Calculated properties

Formula, Space group, Case, lab value, Method, Result
α-tungsten trioxide, "P4/nmm, no. 129", "Re_{W} center, on 1 of 8 sublattice sites", -, DFT-r2SCAN, a-axis length 5.331 Å; c 3.911 Å; average of the 6 shortest interatomic distances from the doping site 1.889 Å; change in cell volume per atom -0.821 %
La-Sn-Bi compound La3Sn4Bi, "I4/mcm, no. 140", -, -, DFT-r2SCAN, a-axis length 8.782 Å; c 12.64 Å
barium gold zinc silicide BaAuZn2Si, "I4mm, no. 107", "Al_{Zn} center, on 1 of 10 sublattice sites", -, DFT-r2SCAN, a-axis length 4.411 Å; c 11.03 Å; average of the 4 shortest interatomic distances from the doping site 2.603 Å; change in cell volume per atom 0.274 %
scandium ruthenium phosphide Sc2Ru12P7, "P-6, no. 174", "S_{P} center (7-fold site), on 1 of 14 sublattice sites", -, DFT-r2SCAN, a-axis length 9.298 Å; c 3.892 Å; average of the 7 shortest interatomic distances from the doping site 2.403 Å; change in cell volume per atom -0.012 %
nickel silicide Ni3Si4, "R-3m, no. 166", -, -, DFT-r2SCAN, a-axis length 3.616 Å; c 23.68 Å; density 5.359 g/cm^3; ⟨dNN⟩ 2.314 Å; smallest interatomic separation 2.264 Å
Heusler HfCo2Sn, Fm-3m, "Fe substituting for Co, 1 in 16", -, DFT-PBEsol, a-axis length 6.170 Å; average of the 8 shortest interatomic distances from the doping site 2.664 Å; change in cell volume per atom -0.092 %
Y6ScGaN8, P2/m, -, -, DFT-r2SCAN, a-axis length 5.905 Å; b-axis length 3.369 Å; c 11.10 Å
Mg6YAg4, P-6m2, "Li substituting for Mg (4-fold site), 1 in 18", -, DFT-r2SCAN, a-axis length 8.494 Å; c 3.704 Å; average of the 4 shortest interatomic distances from the doping site 2.687 Å; change in cell volume per atom -0.728 %
SnGe5Si2, "I-4, no. 82", "Al_{Sn} center, on 1 of 5 sublattice sites", -, DFT-r2SCAN, a-axis length 5.705 Å; c 11.37 Å; average of the 4 shortest interatomic distances from the doping site 2.473 Å; change in cell volume per atom -0.916 %
Ni-Cu-Al compound Ni3CuAl4, "Im-3m, no. 229", -, -, DFT-r2SCAN, a-axis length 5.767 Å
magnesium lanthanum germanide MgLa2Ge2, "P4/mbm, no. 127", -, "a = 7.591, c = 4.486 Å (powder X-ray diffraction)", DFT-r2SCAN, a-axis length 7.614 Å; c 4.510 Å
ReOCl4, "I4, no. 79", -, -, r2SCAN+rVV10, a-axis length 8.349 Å; c 3.979 Å